DFT results

Cd4Hg2STe5 (P3m1), +1% biaxial strain in the (0001) plane / GGA-PBEsol (remark: without LO-TO splitting) / highest Γ-point phonon frequency: 258 cm⁻¹
Na2CuSnCl6 (R3) / GGA-PBEsol (remark: without LO-TO splitting) / highest Γ-point phonon frequency: 236 cm⁻¹
K2CdGeS4 (I-4) / GGA-PBEsol (remark: without LO-TO splitting) / highest Γ-point phonon frequency: 379 cm⁻¹
NiCo₅ (P4/mmm, #123) / r²SCAN (remark: without LO-TO splitting) / highest Γ-point phonon frequency: 275 cm⁻¹
AuV₈ (I4/mmm, #139), +1% biaxial strain in the (001) plane / r²SCAN (remark: without LO-TO splitting) / highest Γ-point phonon frequency: 338 cm⁻¹
Al₄NP₂As (Amm2, #38) / GFN1-xTB (tight binding) (remark: without LO-TO splitting) / highest Γ-point phonon frequency: 460 cm⁻¹
Cr₂Hf (Fd-3m, #227) / r²SCAN (remark: without LO-TO splitting) / highest Γ-point phonon frequency: 347 cm⁻¹
SiGe (P-6m2), +3.6% shear strain between [0001] and [11-20] / GGA-PBEsol (remark: without LO-TO splitting) / highest Γ-point phonon frequency: 460 cm⁻¹; vs measured: Si0.5Ge0.5 (diamond-type random alloy, Fd-3m): highest zone-centre phonon = 490 cm⁻¹ (film, 300 K, Raman scattering)